Calculated properties

Within r2SCAN, β-HgS in F-43m, no. 216 (+1.2% shear strain between [110] and [001]) (remark: without LO-TO splitting) is found to have a highest zone-center phonon of 158 cm-1. In the lab, HgS (F-43m) shows a highest zone-centre phonon of 177 cm⁻¹ (film, optical spectra).
1T-VS2 (+3.38% shear strain between [11-20] and [0001]) was studied in rVV10 (remark: without LO-TO splitting), where its highest zone-center phonon equals 397 cm-1. Measurements on unstrained VS2 (P-3m1) find a highest zone-centre phonon of 390 cm⁻¹ (powder, 5 K, far-infrared absorption in a CsI pellet).
Within MACE-MPA-0 (machine-learned potential), Hg2GeSiAs4 in I-4 (remark: without LO-TO splitting) is found to have a highest zone-center phonon of 316 cm-1.
Mg2VN3 in C2/c was studied in PBEsol (remark: without LO-TO splitting), where its highest zone-center phonon equals 796 cm-1.
Within r2SCAN+D3(BJ)-ATM, anatase (TiO2) (+3% shear strain between [001] and [100]) (remark: without LO-TO splitting) is found to have a highest zone-center phonon of 637 cm-1. Measurements on unstrained TiO2 (anatase, I41/amd) find a highest zone-centre phonon of 639 cm⁻¹ (powder, Raman).
Ba2Bi3 in Immm, no. 71 (-2% biaxial strain in the (001) plane) was studied in PBEsol (remark: without LO-TO splitting), where its highest zone-center phonon equals 116 cm-1.
Within MACE-MPA-0 (machine-learned potential), Sc2Mn2Al in Immm (remark: without LO-TO splitting) is found to have a highest zone-center phonon of 275 cm-1.
tetragonal AgGaS2 (+0.75% uniaxial strain along [001]) was studied in PBEsol (remark: without LO-TO splitting), where its highest zone-center phonon equals 351 cm-1. Measurements on unstrained AgGaS2 (I-42d) find a highest zone-centre phonon of 368 cm⁻¹ (a transverse E mode).
Within PBEsol, ordered Mg0.5Zn0.5Te in P-4m2, no. 115 (remark: without LO-TO splitting) is found to have a highest zone-center phonon of 298 cm-1.
Within rVV10, InI in Cmme, no. 67 (remark: without LO-TO splitting) is found to have a highest zone-center phonon of 131 cm-1.
MgZnGe2As4 in Pc, no. 7 was studied in HSE06 (remark: without LO-TO splitting), where its highest zone-center phonon equals 306 cm-1.
WO3 in P-421m, no. 113 (-2.25% biaxial strain in the (100) plane, other dimensions held) was studied in r2SCAN (remark: without LO-TO splitting), where its highest zone-center phonon equals 1058 cm-1.
MgZn4Se2Te3 in I-4m2, no. 119 was studied in SevenNet-0 (machine-learned potential) (remark: without LO-TO splitting), where its highest zone-center phonon equals 267 cm-1.
Within PBEsol, TaRuPt4 in F-43m, no. 216 (remark: without LO-TO splitting) is found to have a highest zone-center phonon of 319 cm-1.
Ti3W5 in Pmm2 was studied in PET-OMAD-S (machine-learned potential) (remark: without LO-TO splitting), where its highest zone-center phonon equals 343 cm-1.
Within PBEsol, Al3RhGa2 in Immm, no. 71 (remark: without LO-TO splitting) is found to have a highest zone-center phonon of 335 cm-1.
CoNiAl2 in P4/mmm, no. 123 was studied in HSE06 (remark: without LO-TO splitting), where its highest zone-center phonon equals 361 cm-1.
W2HfSi2C5 in P3m1, no. 156 was studied in SevenNet-l3i5 (machine-learned potential) (remark: without LO-TO splitting), where its highest zone-center phonon equals 829 cm-1.
Within PBEsol, Pb3O4 in Pbam, no. 55 (-1.5% biaxial strain in the (100) plane) (remark: without LO-TO splitting) is found to have a highest zone-center phonon of 505 cm-1. When unstrained Pb3O4 (minium, P42/mbc) is measured, the highest zone-centre phonon is 548 cm⁻¹ (powder, 295 K, micro-Raman).
Within PBEsol, Sr3Sc2O5Se in P4/mmm (on the lattice of Sr3Sc2O5Te) (remark: without LO-TO splitting) is found to have a highest zone-center phonon of 715 cm-1.
LiTaIrAl in F-43m (at 12 GPa) was studied in PBEsol (remark: without LO-TO splitting), where its highest zone-center phonon equals 489 cm-1.
Within PET-OMat-S (machine-learned potential), Ru3Al5 in P-6m2, no. 187 (remark: without LO-TO splitting) is found to have a highest zone-center phonon of 383 cm-1.
Ba2CoAuN in P4/mmm was studied in SevenNet-0 (machine-learned potential) (remark: without LO-TO splitting), where its highest zone-center phonon equals 777 cm-1.
Within r2SCAN, LiC2S2 in C2/m (remark: without LO-TO splitting) is found to have a highest zone-center phonon of 1486 cm-1.
Within r2SCAN+rVV10, Ti4STe7 in P3m1 (on the lattice of Mo4STe7) (remark: without LO-TO splitting) is found to have a highest zone-center phonon of 375 cm-1.
ordered Hg0.5Zn0.5Se in Cm, no. 8 (at 4 GPa) was studied in PET-OMat-S+D3(BJ) (machine-learned potential) (remark: without LO-TO splitting), where its highest zone-center phonon equals 246 cm-1.
Within LDA, Sc2TiB6 in P6/mmm, no. 191 (remark: without LO-TO splitting) is found to have a highest zone-center phonon of 879 cm-1.
Within PET-OMat-S (machine-learned potential), MgTiAgIn in P4mm, no. 99 (remark: without LO-TO splitting) is found to have a highest zone-center phonon of 217 cm-1.
MgPtCuPb in F-43m was studied in PBEsol+SOC (remark: without LO-TO splitting), where its highest zone-center phonon equals 223 cm-1.
SrO3 in Aea2 was studied in r2SCAN+D4 (remark: without LO-TO splitting), where its highest zone-center phonon equals 920 cm-1.
chalcostibite CuSbS2 (+3.6% uniaxial strain along [100], other dimensions held) was studied in HSE06 (remark: without LO-TO splitting), where its highest zone-center phonon equals 342 cm-1. In the lab, CuSbS2 (chalcostibite, Pnma) shows a highest zone-centre phonon of 335 cm⁻¹ (film, Raman).
YNiNS in R-3m, no. 166 was studied in rVV10 (remark: without LO-TO splitting), where its highest zone-center phonon equals 557 cm-1.